DFT results

| Compound | Symmetry | Case | Method | Remark | Result | expt. |
|---|---|---|---|---|---|---|
| WMoO₆ (tungsten molybdenum oxide) | P4mm | - | PBE | - | formation enthalpy -2.0 eV per atom | - |
| Al₂SeS | Pmn2₁ | uniaxially strained by +0.5% along [001] | PBE | - | theoretical band gap 1.8 eV | - |
| WCrN (tungsten chromium nitride) | P4/nmm | - | PET-OMat-S (machine-learned potential) | - | elastic tensor component C44 103.5 GPa | - |
| TaNbN₂ (tantalum niobium nitride) | Cm | - | LAK | - | density of states within about 0.4 eV of the Fermi energy 0.049 states/eV per atom | - |
| Ta₂W₃MoN₆ (tantalum tungsten molybdenum nitride) | Amm2 | uniaxially strained by +1.5% along [010] | PBE | - | density of states within about 0.4 eV of the Fermi energy 0.462 states/eV per atom; strain energy Es 3.836 meV per atom; longitudinal stress in uniaxial tension (+) or compression (−) 7.814 GPa | - |
| GaB₃N₂P₂ | Imm2 | - | PET-OMat-S+D3(BJ) (machine-learned potential) | - | atomic volume 14 A^3/atom | - |
| GaAlSe₃ (gallium aluminum selenide) | R3̄ | - | MACE-MPA-0 (machine-learned potential) | - | formation enthalpy -0.6 eV per atom | - |
| Mg₂SiGeO₆ | Cm | - | HSE06@PBE | - | theoretical lowest direct bandgap 5.269 eV | - |
| tetragonal perovskite TiBaO₃ | - | +1.2% isotropic strain within the (110) plane | PBEsol | - | electron effective mass m* 0.64 m0 | TiBaO3 (P4mm): electron mass = 6.5 m_e (n-type) |
| BaSrTi₂O₆ (barium strontium titanium oxide) | Fm3̄m | - | LDA | - | theoretical lowest direct bandgap 1.820 eV | BaSrTi2O6 (alloy, Pm-3m): smallest direct gap = 3.96 eV (film, optical transmittance) |
| LaLuScAlO6 | R3 | - | MACE-MPA-0 (machine-learned potential) | - | G_Hill 62.12 GPa; VRH Young's modulus 159.2 GPa; elastic tensor component C11 262.1 GPa; elastic tensor component C12 101.2 GPa; elastic tensor component C13 58.99 GPa; elastic tensor component C33 168.6 GPa | - |
| Lu₂CdSe₄ (lutetium cadmium selenide) | Fd3̄m | +1% isotropic strain within the (110) plane | PET-OMat-S (machine-learned potential) | - | atomic volume 28 A^3/atom | - |
| Bi₂Te (bismuth telluride) | P4/nmm | under an applied pressure of 0.5 GPa | PBE+D3(BJ) | - | theoretical band gap 0.0 eV | - |
| Sc₂NAs | P3m1 | - | PBEsol | - | electron effective mass m* 1.00 m0 | - |
| Hf₃TiAl₂C₂ (hafnium titanium aluminum carbide) | P3̄m1 | (0001) plane strained biaxially by +1.5%, remaining dimensions unchanged | r2SCAN | - | mean nearest-neighbour (NN) spacing 2.419 angstrom; shortest Ti–X distance (X in the first shell) 2.180 angstrom; longest Ti bond length in the first coordination shell 2.180 angstrom | - |
| rhombohedral Sb₂Se₃ | - | - | PBE+D3(BJ) | - | elastic tensor component C44 30.38 GPa; ν (Hill average) 0.233 | - |
| anti-CdCl2-type Cs₂O | - | -3.6% isotropic strain within the (0001) plane | PBE+D3(BJ) | - | electron effective mass m* 0.37 m0 | - |
| Mo-Co-Al compound MoCoAl₁₀ | R3̄ | ε = -1.5% along [11̄00], all other strain components zero | LDA | - | mean nearest-neighbour (NN) spacing 2.631 angstrom; shortest Mo–X distance (X in the first shell) 2.688 angstrom; longest Mo bond length in the first coordination shell 2.791 angstrom | - |
| rocksalt LiBr | Fm3̄m | - | GW (G0W0@PBE) | - | theoretical band gap 7.1 eV | band gap = 7.9 eV |
| Ag₂ClBr | P3m1 | - | PBE | - | formation enthalpy -0.4 eV per atom | - |
| SnWS₅ (tin tungsten sulfide) | C2 | [010]–[100] shear strain: +3% | PBEsol | doubtful: the cells may differ in a second way, such as a distortion that only some of them made, so their differences needn't come from the stated change | theoretical band gap 0.6 eV | - |
| AlGa₂As₂Sb | Cm | uniaxially strained by -2.25% along [001] | PBE | - | lattice constant a 13.85 angstrom; b 4.205 angstrom; c 5.755 angstrom; density 4.771 g/cm^3; mean nearest-neighbour (NN) spacing 2.508 angstrom; shortest Ga–X distance (X in the first shell) 2.489 angstrom | - |
| SnGe (tin germanide) | P6₃mc | - | GFN1-xTB (tight binding) | without LO-TO splitting | highest Γ-point phonon frequency 236 1/cm | - |
| Ge3C2Si | P63/mmc | - | r2SCAN | - | density of states within about 0.4 eV of the Fermi energy 0.258 states/eV per atom | - |
| Rh₅B₄ (rhodium boride) | P6₃/mmc | under an applied pressure of 2 GPa | PET-OMat-S (machine-learned potential) | - | atomic volume 11 A^3/atom | Rh5B4 (P63/mmc) at ambient pressure: volume = 10.72 Å³/atom (diffraction) |
| CsCl-type LaMg | - | -1% isotropic strain within the (001) plane | PET-OMAD-S (machine-learned potential) | - | atomic volume 30 A^3/atom | unstrained LaMg (Pm-3m): volume = 31.29 Å³/atom (diffraction) |
| YNbO₄ (yttrium niobium oxide) | I4₁md | - | PET-OMat-S (machine-learned potential) | - | lowest zone-center optical phonon frequency (negative if imaginary) -89.27 1/cm | - |
| W₂GeSiO₈ | C2/m | - | LAK | - | formation enthalpy -2.1 eV per atom | - |
| SnHfSSe₃ | P3m1 | +2% isotropic strain within the (0001) plane | r2SCAN+D3(BJ) | - | hole eff. mass (directional harmonic avg.) 0.648 m0; strain energy Es 8.677 meV per atom; average of the two in-plane principal stresses (tension taken as positive) 2.757 GPa | - |
| Sn3SeTe2 | C2/m | -0.8% uniaxial strain along [010] | PBEsol | - | strain energy Es 0.320 meV per atom; longitudinal stress in uniaxial tension (+) or compression (−) -0.428 GPa | - |
| Na-Pb compound NaPb | P4/mmm | - | SevenNet-l3i5 (machine-learned potential) | - | lowest zone-center optical phonon frequency (negative if imaginary) 94.16 1/cm | - |
| rhombohedral Al₄C₃ | R3̄m | uniaxially strained by +1% along [0001] | PBE+D3(BJ) | - | strain energy Es 1.410 meV per atom; longitudinal stress in uniaxial tension (+) or compression (−) 3.689 GPa | - |